Calculated properties

Compound & Space group & Case & Method & Remark & Result & experiment \\
\hline
C$_5$Ta$_4$W & I4/m, #87 & uniaxially strained by +3% along [001] & PBE & - & V/N 11.3 Å3/atom & - \\
GeHfO$_4$ & Pmmm, #47 & P = 5 GPa & r2SCAN & - & CBM effective mass 0.32 m₀ & - \\
ordered W$_{0.8}$Mo$_{0.2}$ & Fmmm, #69 & -1.5% biaxial strain in (100), no Poisson relaxation & PBE & - & average nearest-neighbor distance ⟨d$_{NN}$⟩ 2.723 Å; minimum first-shell distance around W 2.720 Å; longest W–neighbour distance in the first coordination sphere 2.735 Å & - \\
ordered Mg$_{0.5}$Zn$_{0.5}$La$_3$ & P4/mmm, #123 & - & PET-OMAD-S (machine-learned potential) & - & V/N 30.1 Å3/atom & - \\
VCuBr2F & P2/m & at 5 GPa & PET-OMat-S (machine-learned potential) & - & V/N 19.4 Å3/atom & - \\
H4FeMnO4 & P2/m & - & LDA & not the ground state & maximum local spin moment 4.465 Bohr magnetons & - \\
O$_2$PdZn & Pmna, #53 & (010) plane strained biaxially by -1% & PBE & - & hole effective mass m$_h$* harmonically averaged over directions 1.252 m₀; total energy per atom referenced to zero strain 1.389 meV per atom; ⟨σ$_∥$⟩ (tension positive) -1.701 GPa & - \\
Pb$_3$SSnTe$_3$ & P4/mmm, #123 & (001) plane strained biaxially by +0.5% & PBEsol & - & ε$_⊥$ (normal to the (001) plane) -0.045 % & - \\
rock-salt YN & Fm-3m & +1.6% biaxial strain in the (001) plane & LDA & - & total energy per atom referenced to zero strain 8.657 meV per atom; ⟨σ$_∥$⟩ (tension positive) 5.995 GPa & - \\
HfVB2 & Pmn21 & +0.75% shear strain between [001] and [010] & PET-OMAD-S (machine-learned potential) & - & total energy per atom referenced to zero strain 0.319 meV per atom; shear stress component 1.281 GPa & - \\
InAl3P2Sb2 & R3m & - & SevenNet-0 (machine-learned potential) & - & bulk modulus 53 GPa & - \\
ordered CaMg$_{1.75}$Zn$_{0.25}$ & Amm2, #38 & (001) plane strained biaxially by -1% & PBE+D3(BJ) & - & computed energy gap 0.00 eV & - \\
CuLaOTe & P4/nmm, #129 & - & PBE0 & - & computed E$_g$^dir 2.907 eV & band gap 2.4 eV (powder, optical measurement) \\
zinc blende Si$_{0.5}$Ge$_{0.5}$ & F$\bar{4}$3m, #216 & (001) plane strained biaxially by +1% & PBEsol & - & computed E$_g$^dir 1.423 eV & - \\
GaAlSe3 & Cm & - & PBEsol+D3 & doubtful: it includes the strain energy of another functional's geometry & formation energy per atom -0.67 eV per atom & - \\
ordered Hf$_{0.4}$Zr$_{0.6}$S$_{1.4}$Se$_{0.6}$ & P3m1, #156 & (0001) plane strained biaxially by -1.5% & rev-vdW-DF2 & - & V/N 22.5 Å3/atom & - \\
Ti2TaNbRu4 & P4/mmm & +2% biaxial strain in the (001) plane, other dimensions held & PBEsol & - & average nearest-neighbor distance ⟨d$_{NN}$⟩ 2.714 Å; minimum first-shell distance around Ru 2.711 Å; longest Ru–neighbour distance in the first coordination sphere 2.722 Å & - \\
Zr3Mo2VN6 & P3m1 & - & PBEsol & - & V/N 10.7 Å3/atom & - \\
BrGa$_2$Sb & P$\bar{6}$m2, #187 & - & rev-vdW-DF2 & - & volumetric mass density 4.668 g/cm3; average nearest-neighbor distance ⟨d$_{NN}$⟩ 2.683 Å; a 3.727 Å; length of lattice vector c 20.17 Å; average Br-site bond length (3 nearest neighbors) 2.763 Å & - \\
Pb$_2$S$_2$TeZn & I4mm, #107 & P = 1.5 GPa & PBE & - & a 4.030 Å; length of lattice vector c 20.72 Å; volumetric mass density 6.628 g/cm3; average nearest-neighbor distance ⟨d$_{NN}$⟩ 2.716 Å; minimum first-shell distance around S 2.289 Å; longest S–neighbour distance in the first coordination sphere 2.983 Å & - \\
AlInS$_3$ & R$\bar{3}$, #148 & - & PBEsol & - & hole effective mass m$_h$* harmonically averaged over directions 0.666 m₀; Voigt–Reuss–Hill shear modulus 35.88 GPa; aggregate Young's modulus Y (VRH) 94.97 GPa; c$_{11}$ 151.7 GPa; c$_{12}$ 72.92 GPa & - \\
A15 Ti3Ir & Pm-3n & -2.4% uniaxial strain along [111] & PBE & without LO-TO splitting & top zone-centre optical mode 323 1/cm & - \\
ordered W$_{0.5}$Mo$_{0.5}$O$_3$ & Pmma, #51 & under +3.6% shear between [100] and [001] & HSE06@PBE & - & computed E$_g$^dir 1.768 eV & - \\
AsI$_2$LuPb & P$\bar{6}$m2, #187 & - & LDA & - & computed E$_g$^dir 0.838 eV & - \\